Cd6S5Se (P3m1, #156) was studied in PBE, where its calculated Eg^dir equals 0.800 eV.
Within PBE+D3(BJ), ScSbSe2Te (R3m, #160) is found to have a volume per atom of 26.2 Å^3/atom.
ordered Ge0.5Sn0.5O2 (P2_1/c, #14) (+1.6% biaxial strain in the (001) plane) was studied in PET-MAD-S 1.6 (machine-learned potential), where its lowest ω_opt(Γ) (< 0 if imaginary) equals 138.8 cm⁻¹.
Ta4Ni2Rb2O13 (C2/m, #12) was studied in PBE+U, where its maximum local spin moment equals 1.800 μB.
Sn2C3Si3 (P3m1) was studied in PBEsol, where its volume per atom equals 15.3 Å^3/atom.
Within PBEsol, NbTaSb2O10 (Pm, #6) (+1.2% biaxial strain in the (001) plane) is found to have a volume per atom of 13.9 Å^3/atom.
TiSnBa2O6 (P4/mmm, #123) (-1.6% biaxial strain in the (001) plane) was studied in PBE, where its strain perpendicular to the (001) plane equals 1.183 %.
Within GLLB-SC, BiSbSe3 (C2, #5) is found to have an effective mass of electrons of 0.25 m_e.
Ca2TiPbO6 (P4/mmm) (on the lattice of Sr2TiPbO6) was studied in PBEsol, where its mean nearest-neighbour (NN) spacing equals 2.127 Å and its average distance from the Ca site to its 12 nearest neighbors equals 2.881 Å.
Within PBEsol, tetragonal NbNaO3 (P4/mbm, #127) (-0.5% biaxial strain in the (100) plane) is found to have an effective mass of electrons of 0.40 m_e.
Within PET-OMAD-S (machine-learned potential), NbK3O8 (I-42m, #121) (-1% biaxial strain in the (110) plane) is found to have an elastic strain energy of 0.514 meV/atom and a mean in-plane stress σ∥ (positive = tensile) of -0.547 GPa.
Within PBE+D3(BJ), InAlSb2 (P3m1) is found to have a volume per atom of 32.1 Å^3/atom.
Within PW91, Ge2CO6 (C222) (on the lattice of Si2CO6) is found to have a calculated Eg^dir of 4.216 eV.
ordered CdS0.25Se0.75 (P4/mmm, #123) was studied in HSE06, where its calculated energy gap equals 0.41 eV.
Within MACE-MPA-0 (machine-learned potential), YCaBaAsO6 (F-43m, #216) is found to have a volume per atom of 13.6 Å^3/atom.
Within rev-vdW-DF2, CoTe2 (Pa-3, #205) is found to have an enthalpy of formation of -0.20 eV/atom. Experimentally, CoTe2 (Pnnm) has a formation enthalpy of -19.5 kcal/mol (measured at 603-723 K, corrected to 298 K with estimated heat capacity change, emf cell).
Within PBEsol, NiSe (P4_2/mmc, #131) is found to have an average DOS within approximately ±0.2 eV of the Fermi level of 0.588 states/eV per atom, an average Fermi velocity of 2.016 10⁵ m/s, a Hill shear modulus of 12.49 GPa, an aggregate Young's modulus Y (VRH) of 35.86 GPa, a C11 of 145.2 GPa and a C12 of 28.26 GPa.
In2AsP (P-4m2) (+2.4% biaxial strain in the (001) plane) was studied in LDA, where its volume per atom equals 26.4 Å^3/atom.
Nb2Ta2CN3 (C2/m, #12) was studied in MACE-MPA-0 (machine-learned potential), where its volume per atom equals 10.9 Å^3/atom.
Zr2HfGeO8 (R-3m, #166) was studied in PBEsol, where its hole effective mass (harmonic mean over directions) equals 0.995 m_e.
Within PET-OMat-S (machine-learned potential), InGaO3 (Cm) (-1.5% uniaxial strain along [010]) is found to have a volume per atom of 12.6 Å^3/atom. In experiments on unstrained InGaO3 (P63/mmc), the volume is 11.42 Å³/atom (diffraction).
ordered AlP0.5Sb0.5 (R3m, #160) was studied in r2SCAN, where its a-axis lattice constant equals 4.113 Å, its unit-cell edge length c equals 20.27 Å, its density equals 3.467 g/cm³, its mean nearest-neighbour (NN) spacing equals 2.453 Å, its min. Sb–1NN distance equals 2.591 Å and its maximum first-shell Sb–neighbour separation r_max equals 2.659 Å.
WO3 (Pm-3m) (+1.6% biaxial strain in the (110) plane, other dimensions held) was studied in LDA, where its elastic strain energy equals 11.94 meV/atom and its mean in-plane stress σ∥ (positive = tensile) equals 8.975 GPa.
Within PBE, ordered In0.5Ga0.5P (P3m1, #156) (+1.6% biaxial strain in the (0001) plane) is found to have an elastic strain energy of 5.134 meV/atom and a mean in-plane stress σ∥ (positive = tensile) of 2.193 GPa.
ordered Zn0.5Cd0.5Se (P4mm, #99) (on the lattice of SnCdSe2) was studied in rev-vdW-DF2, where its average DOS within approximately ±0.2 eV of the Fermi level equals 0.426 states/eV per atom and its average Fermi velocity equals 4.438 10⁵ m/s.
SnCdS2 (P3m1, #156) (on the lattice of CdZnS2) was studied in PBEsol, where its mean nearest-neighbour (NN) spacing equals 2.393 Å and its average distance from the Sn site to its 4 nearest neighbors equals 2.540 Å.
PbV3 (P6_3/mmc, #194) (on the lattice of V3Sn) was studied in r2SCAN, where its average DOS within approximately ±0.2 eV of the Fermi level equals 1.165 states/eV per atom.
Within r2SCAN, Al3YLa2O9 (P-3m1, #164) (-0.8% uniaxial strain along [11-20]) is found to have a calculated Eg^dir of 3.951 eV.
Within PBEsol, Zr2Pb3O7 (I4/mmm, #139) is found to have a calculated Eg^dir of 2.017 eV.
Within PBEsol, InLiSe2 (P3m1, #156) is found to have a lowest ω_opt(Γ) (< 0 if imaginary) of 38.42 cm⁻¹.
Within rev-vdW-DF2, CdCl2-type CoCl2 (-0.75% biaxial strain in the (0001) plane) is found to have a lowest ω_opt(Γ) (< 0 if imaginary) of 159.6 cm⁻¹.
NbHfNO3 (P2_1, #4) (-1.5% biaxial strain in the (001) plane) was studied in r2SCAN, where its hole effective mass (harmonic mean over directions) equals 1.483 m_e, its elastic strain energy equals 7.795 meV/atom and its mean in-plane stress σ∥ (positive = tensile) equals -7.337 GPa.